DFT results

Formula  Symmetry  Case  lab value  Functional  Remark  Result
Mg  Fm-3m  -  Mg (P63/mmc): Poisson's ratio 0.29 (>99% pure), longitudinal speed of sound 5.77 km/s (polycrystal, 295 K); Mg (hcp, P63/mmc): shear modulus 17.3 GPa (polycrystal); Mg (hexagonal, P63/mmc): Young's modulus 45 GPa; Mg (phase not stated): transverse speed of sound 3.05 km/s (polycrystal, drawn and annealed)  PBEsol  -  electronic density of states near the Fermi level (within about 0.2 eV) 0.471 states/eV per atom; polycrystalline shear modulus in the Voigt-Reuss-Hill approximation 15.35 GPa; Young's modulus (Voigt–Reuss–Hill average) 40.41 GPa; Poisson's ratio (Voigt–Reuss–Hill average) 0.317; polycrystalline P-wave velocity 5.672 km s⁻¹; polycrystalline transverse sound velocity 2.938 km s⁻¹
TiSeTe  P-3m1  +2% biaxial strain in the (0001) plane  -  LDA  -  electronic density of states near the Fermi level (within about 0.2 eV) 0.537 states/eV per atom; E_strain 4.338 meV/atom; mean in-plane stress (negative in compression) 1.690 GPa
half-Heusler NbCoSb  -  +1.6% (001) biaxial strain  -  PBEsol  doubtful: the average over energy may be far from the value at the Fermi level itself, and can even change the other way  electronic density of states near the Fermi level (within about 0.2 eV) 1.569 states/eV per atom
PtPdTe₂Se₂  Pm  -  -  PBE  -  electronic density of states near the Fermi level (within about 0.2 eV) 0.419 states/eV per atom